First-principles data

At the PBEsol level, ordered Ag₂Si₀.₅Ge₀.₅S₃ (Cm, monoclinic) shows a cell volume per atom of 21.0 Å³ per atom.
According to PET-OMAD-S (machine-learned potential), K₂NbAsO₆ (Fm-3m, cubic) has a Hill shear modulus of 129.0 GPa, an E_VRH of 310.9 GPa, a c11 of 376.0 GPa, a c12 of 75.49 GPa, a c44 of 116.5 GPa and a ν_VRH of 0.205.
At the rVV10 level, NiSe₂ (P-3m1, trigonal) (under biaxial strain of +1.2% in the (0001) plane) shows a calculated bandgap of 0.00 eV.
At the PET-OMAD-S (machine-learned potential) level, Pd2Si (I4/mmm) shows a cell volume per atom of 13.8 Å³ per atom. As measured, Pd2Si (P-62m) has a volume of 13.94 Å³/atom (diffraction).
At the r2SCAN level, Li₂GeSe₃ (Imm2, orthorhombic) (under biaxial strain of +1% in the (001) plane) shows a cell volume per atom of 23.8 Å³ per atom.
According to rVV10, SbScSe₂Te (Cm, monoclinic) (remark: without LO-TO splitting) has a maximum zone-center phonon frequency (no LO-TO splitting) of 238 1/cm.
At the MACE-MPA-0 (machine-learned potential) level, Pd₂AuIn₄ (C2/m, monoclinic) shows a compression modulus of 67 GPa.
According to r2SCAN, NaAg4Br5 (I4/mmm) (-1.6% biaxial strain in the (001) plane) (remark: without LO-TO splitting) has a maximum zone-center phonon frequency (no LO-TO splitting) of 187 1/cm.
At the PBEsol+DMFT level, NbAl (Cm, monoclinic) shows a largest persistent d-electron local moment in the paramagnet of 0.117 Bohr magnetons, a maximum instantaneous local moment of a d shell of 1.753 Bohr magnetons and a quasiparticle mass enhancement of 1.110.
At the PBEsol level, Sr₂AuO₂Br (R-3m, rhombohedral) (lattice fixed to that of Ba₂AuO₂Br) shows a min. optical phonon freq. at Γ (imag. as negative) of 41.35 1/cm, a mean clamped-ion dielectric constant of 3.661, an orientationally averaged refractive index in the long-wavelength limit of 1.913 and a birefringence n_∥ − n_⊥ relative to the optic axis of 0.033.
According to PBEsol, BeHgSi2P4 (I-4) has a static relative permittivity of 13.8.
At the rVV10 level, LuH₂Cl (R-3m, rhombohedral) shows a heat of formation of -1.26 eV per atom.